At the optB88-vdW level, AgAl (P-6m2) shows a V/N of 17 Å^3/atom. Experimentally, AgAl (R-3m) has a volume of 17.18 Å³/atom (diffraction).